formula & symmetry & system & experiment & method & remark & result \\
\hline
La2MoN2O2 & P-6m2 & - & - & PBE & - & a 3.524 angstrom; cell parameter along the c axis 10.00 angstrom; volumetric mass density 6.698 g cm⁻³; average nearest-neighbor distance 2.237 angstrom; shortest O nearest-neighbour distance 2.096 angstrom; d$_{max}$ from O to its first coordination shell 2.096 angstrom \\
CoAgAl$_{2}$ & P4/mmm & - & - & rVV10 & without LO-TO splitting & highest Γ-point phonon frequency 341 cm⁻¹ \\
BaGe & Cmcm & ε_[100] = -2%, uniaxial & - & PBE & - & electronic density of states near the Fermi level (within about 0.2 eV) 0.355 states/eV per atom; avg. Fermi velocity v$_{F}$ 3.722 10⁵ m/s; ΔE vs. the undeformed cell 2.317 meV per atom; uniaxial stress (tension positive) -1.013 GPa \\
HfNb$_{3}$N$_{4}$ & Pm$\bar{3}$m & - & - & MACE-MPA-0 (machine-learned potential) & - & G$_{H}$ 70.97 GPa; VRH Young's modulus 197.9 GPa; elastic stiffness coefficient c$_{11}$ 580.6 GPa; elastic stiffness coefficient c$_{12}$ 176.9 GPa; elastic stiffness coefficient c$_{44}$ 28.85 GPa; Hill-averaged Poisson ratio 0.394 \\
monoclinic NaOH & P2$_{1}$/m & +2.25% equibiaxial strain in (010) & - & r2SCAN & doubtful & hole effective mass (harmonic mean over directions) 1.465 m0 \\
TiCoGe$_{2}$ & P4/mmm & - & - & SCAN & doubtful: it includes the strain energy of another functional's geometry & E$_{f}$ -0.27 eV/atom \\
Sn$_{2}$Ge$_{5}$C & P3m1 & - & - & GFN1-xTB (tight binding) & without LO-TO splitting & highest Γ-point phonon frequency 487 cm⁻¹ \\
Sc$_{4}$InBN$_{6}$ & Cm & - & - & PBEsol & - & hole effective mass (harmonic mean over directions) 0.639 m0 \\
Pb$_{2}$SnNb$_{3}$O$_{9}$ & P4/mmm & [001], [100] shear strain component = +3% & - & PBEsol & - & calculated electronic band gap 0.00 eV \\
NbZrN$_{2}$ & P$\bar{6}$m2 & - & - & LDA & - & electronic density of states near the Fermi level (within about 0.2 eV) 0.377 states/eV per atom \\
Mn3Al & I4/mmm & +2% biaxial strain in the (001) plane, other dimensions held & - & optB86b-vdW & - & net magnetization 0.35 μB per atom \\
Li$_{2}$NbBiO$_{6}$ & R$\bar{3}$ & +0.75% equibiaxial strain in (0001) & - & PBE & - & V/N 11.7 Å³/atom \\
Pb$_{3}$Hg$_{3}$Se$_{2}$Te$_{4}$ & P3m1 & - & - & LDA & - & calculated electronic band gap 0.17 eV \\
In$_{2}$NSb & R3m & - & - & PBEsol & - & V/N 23.5 Å³/atom \\
YIn$_{2}$AlN$_{4}$ & I4/mmm & 2 GPa & - & MACE-MPA-0+D3(BJ) (machine-learned potential) & without LO-TO splitting & highest Γ-point phonon frequency 535 cm⁻¹ \\
ordered Sn$_{0.25}$Si$_{0.75}$ & Pmma & ε_[010] = +1.5%, uniaxial & - & WC & doubtful: the k-mesh, or the interpolation on it, may be too coarse & electronic density of states near the Fermi level (within about 0.2 eV) 0.169 states/eV per atom \\
InGaAlN$_{3}$ & P3m1 & - & - & GW (G0W0 from PBE) & - & calculated electronic band gap 1.53 eV \\
zinc-blende GaP & F-43m & - & volume 20.24 Å³/atom (diffraction) & LDA & - & V/N 19.5 Å³/atom \\
ordered In$_{0.5}$GaAl$_{0.5}$Se$_{3}$ & R3 & - & - & optB88-vdW & doubtful & electronic density of states near the Fermi level (within about 0.2 eV) 0.013 states/eV per atom \\
cubic BaTiO$_{3}$ & - & +0.75% equibiaxial strain in (110) & - & PBEsol & - & ΔE vs. the undeformed cell 1.503 meV per atom; mean in-plane stress (negative in compression) 2.765 GPa \\
HfSnO$_{4}$ & Pmma & -1.5% equibiaxial strain in (100) & - & r2SCAN+D3(BJ)-ATM & - & V/N 19.9 Å³/atom \\
Hf3V2N5 & R-3m & +1% biaxial strain in the (0001) plane & - & SevenNet-0 (machine-learned potential) & - & V/N 10.7 Å³/atom \\
TiWO5 & Pm & -1% biaxial strain in the (001) plane & - & PBEsol & - & V/N 11.7 Å³/atom \\
ordered GaP$_{0.6}$As$_{0.4}$ & I$\bar{4}$m2 & - & - & PET-OMAD-S (machine-learned potential) & - & E$_{f}$ -0.36 eV/atom \\
NiCu3 & R-3m & - & - & PBEsol & - & E$_{f}$ 0.00 eV/atom \\
CdZnSSe & P3m1 & -1% biaxial strain in the (0001) plane & - & PET-OMat-S (machine-learned potential) & - & ΔE vs. the undeformed cell 1.432 meV per atom; mean in-plane stress (negative in compression) -0.928 GPa \\
ScBN$_{2}$ & P3m1 & - & - & PBEsol & - & volumetric mass density 3.496 g cm⁻³; average nearest-neighbor distance 1.685 angstrom; a 3.043 angstrom; cell parameter along the c axis 4.963 angstrom; mean bond length between the Sc site and its 4 nearest neighbours 2.003 angstrom \\
Mg2Pb & Fm-3m & -2% uniaxial strain along [110] & unstrained Mg2Pb (Fm-3m): volume 26.62 Å³/atom (diffraction) & r2SCAN+D3(BJ) & - & V/N 26.0 Å³/atom \\
RuHfBa2O6 & Fm-3m & -0.75% [001] uniaxial strain & - & r2SCAN & - & electronic density of states near the Fermi level (within about 0.2 eV) 0.281 states/eV per atom; spin polarization near E$_{F}$ -100 %; largest atomic spin magnetic moment 1.429 μB; ΔE vs. the undeformed cell 0.832 meV per atom; uniaxial stress (tension positive) -2.301 GPa \\
SiC & P3m1 & - & SiC (R3m): volume 10.33 Å³/atom (diffraction) & PBE & - & V/N 10.9 Å³/atom \\
ZrTa$_{2}$C$_{3}$ & C2/c & - & - & PET-MAD-S 1.6 (machine-learned potential) & - & energy difference ΔE with respect to the Immm ordered configuration 1.190 meV per atom \\
ordered K$_{3}$OBr$_{0.5}$I$_{0.5}$ & P4/mmm & - & - & PBE & - & elastic stiffness coefficient c$_{13}$ 8.55 GPa; elastic stiffness coefficient c$_{33}$ 39.49 GPa; elastic stiffness coefficient c$_{44}$ 10.93 GPa \\